## BaFe2P4O14 (space group #15)
DFT-PBEsol results
remark: not the ground state
mean atomic volume: 12.6 Å^3/atom
measured: volume = 12.44 Å³/atom (298 K, diffraction)

## WSSe (space group #6), +0.75% strain applied along the [001] axis
rev-vdW-DF2 results
remark: doubtful
effective mass of electrons: 0.51 m0

## CIN (space group #59)
r2SCANh results
calculated band-gap energy: 5.24 eV

## C10H18 (space group #14), at a pressure of 2 GPa
r2SCAN+D3(BJ) results
mean atomic volume: 6.4 Å^3/atom
measured: C10H18 (P21/c) at ambient pressure: volume = 7.68 Å³/atom (100 K, diffraction)

## antiperovskite Ba3SnO (space group Pm-3m)
mBEEF results
calculated band-gap energy: 0.00 eV

## Fe2Co3Zn (space group #164)
DFT (r2SCAN) results
magnetic moment: 1.64 Bohr magnetons per atom

## SiGe5O12 (space group #8), at a pressure of 4.5 GPa
evGW0@r2SCAN results
calculated band-gap energy: 7.01 eV

## Mo2SSe3 (space group #2)
r2SCAN+rVV10 results
theoretical density: 6.163 g/cm3
average nearest-neighbor distance: 2.470 Å
a-axis length: 6.515 Å
lattice parameter b: 6.762 Å
cell length c: 7.180 Å